r2SCAN+D3(BJ) gives monoclinic WMo₃S₂Se₆ (space group Cm) ((100) in-plane biaxial strain of -4.5%) (remark: doubtful) a CBM effective mass of 0.44 m_e.
LDA (VWN) gives hexagonal molybdenum mononitride (space group P6₃/mmc) a density of states within about 0.2 eV of the Fermi energy of 0.389 states/eV per atom.
PBE+U gives orthorhombic BaSrZrTiO₆ (space group Pmm2) (remark: doubtful) a harmonic mean of the directional hole effective masses of 1.403 m_e.
PBEsol+D3 predicts that CaMgO4 (space group P21/c) (remark: doubtful: it includes the strain energy of another functional's geometry) has a formation energy from the elements of -2.01 eV per atom.
PW91 predicts that rhombohedral Sc₂InGaS₆ (space group R3) has a calculated minimum vertical band gap of 1.101 eV.
SevenNet-0+D3(BJ) (machine-learned potential) gives Zn5Se2Te3 (space group R3m) (+1% biaxial strain in the (10-10) plane) a mean atomic volume of 26.1 Å³/atom.
LDA predicts that tetragonal AgScSe₂ (space group P4/mmm) has a mean atomic volume of 19.9 Å³/atom.
r2SCAN+D3(BJ)-ATM gives monoclinic Sc₂GeSiO₇ (space group Cm) an orientationally averaged electronic relative permittivity εr,∞ of 3.448 and a static refractive index n(0) averaged over directions of 1.857.
GGA-PBE gives CsAsO2 (space group P63/mmc) (remark: doubtful: it includes the strain energy of another functional's geometry) a formation energy from the elements of -1.02 eV per atom.
r²SCAN predicts that monoclinic HfMn₃Fe₃SiGe₅ (space group P2) ((100) in-plane biaxial strain of -1.6%) has a net magnetic moment μ of 0.95 μB per atom.
GGA-PBE gives orthorhombic Pb₅SSe₄ (space group Immm) (remark: doubtful) a CBM effective mass of 0.14 m_e.
B3LYP gives Ba2ScNbO6 (space group P4/mmm) a calculated minimum vertical band gap of 2.325 eV.
rSCAN predicts that wurtzite AlAs (space group P63mc) has a mean atomic volume of 22.9 Å³/atom. In the lab, AlAs (F-43m) shows a volume of 22.67 Å³/atom (diffraction).
PET-MAD-S 1.6 (machine-learned potential) predicts that tetragonal TiZrC₂ (space group P4/mmm) has a lowest q = 0 optical phonon frequency ν_opt (minus sign if imaginary) of 227.7 cm⁻¹.
GGA-PBEsol predicts that monoclinic MgZrTa₂O₈ (space group P2) has a formation energy from the elements of -3.07 eV per atom.
GGA-PBEsol gives w-BN (space group P63mc) (+1.5% biaxial strain in the (10-10) plane) a c of 4.268 angstrom, a density of 3.409 g/cm³, a nearest-neighbor distance averaged over all atoms of 1.561 angstrom, a d_min(N–first shell) of 1.561 angstrom, a maximum distance from N to its first-shell neighbors of 1.599 angstrom and a perpendicular strain ε⊥ along the (101̄0) normal of -0.307 %. When unstrained BN (w-BN, P63mc) is measured, a = 2.55, c = 4.213 Å (298 K, X-ray structural analysis). When unstrained BN (wurtzite, P63mc) is measured, the density is 3.48 g/cm³ (300 K).
r²SCAN gives tetragonal La₂Ag₄LiMg (space group P4/mmm) a calculated electronic band gap of 0.00 eV.
HSE06@PBE gives orthorhombic HfSi₂O₆ (space group C222) (-2% [010] uniaxial strain) a calculated electronic band gap of 6.62 eV.
PBE+D3(BJ) gives W3PtS2Se6 (space group P3m1) a mean atomic volume of 19.4 Å³/atom.
GGA-PBE predicts that orthorhombic Ge₃SiO₈ (space group Cmmm) ((001) in-plane biaxial strain of +1.5%) has a mean atomic volume of 9.5 Å³/atom.
WC gives cubic tin(IV) nitride (space group I4̄3d) (remark: doubtful: the gap is so narrow that the bands may be inverted) a harmonic mean of the directional hole effective masses of 0.872 m_e.
GGA-PBE gives trigonal AuIn₂ (space group P3̄m1) an incompressibility of 46 GPa.
r²SCAN gives tetragonal GaAl₂As₃ (space group I4̄m2) ((001) in-plane biaxial strain of -2%) a calculated electronic band gap of 1.68 eV.
revPBE+D3(BJ) predicts that a freestanding sheet of In₂GaAlSe₆ has a harmonic mean of the directional hole effective masses of 0.482 m_e.
GGA-PBEsol gives α-PbF2 (space group Pnma) (+1% biaxial strain in the (010) plane, other dimensions held) an energy relative to the unstrained structure of 0.981 meV per atom and a mean biaxial stress (tension positive) of 0.957 GPa.
GGA-PBEsol predicts that tetragonal MgAg₆ (space group I4/mmm) (+1% [100] uniaxial strain) has a mean atomic volume of 16.9 Å³/atom.
HSE gives a freestanding sheet of molybdenum dioxide a VBM depth below vacuum of 7.34 eV.
PET-OMat-S (machine-learned potential) predicts that orthorhombic BWO (space group Cmce) (+2% [001] uniaxial strain) has an energy relative to the unstrained structure of 3.258 meV per atom and a uniaxial tensile stress (negative in compression) of 3.760 GPa.
GGA-PBE gives monoclinic GaAlN₂ (space group Cm) (ordered Cm structure with 50% unlike-atom pairs) a calculated electronic band gap of 2.78 eV.
GGA-PBEsol predicts that orthorhombic Cr₄CN₃ (space group Pmmm) has a net magnetic moment μ of 0.81 μB per atom.
HSE06@PBE predicts that cubic sodium yttrium bromide (space group Fm3̄m) has a calculated minimum vertical band gap of 4.153 eV.
GGA-PBEsol gives a freestanding sheet of MoSeTe (uniaxial strain εxx = +3%, x ∥ shortest lattice vector) (remark: doubtful) an electron affinity (EA) of 3.60 eV.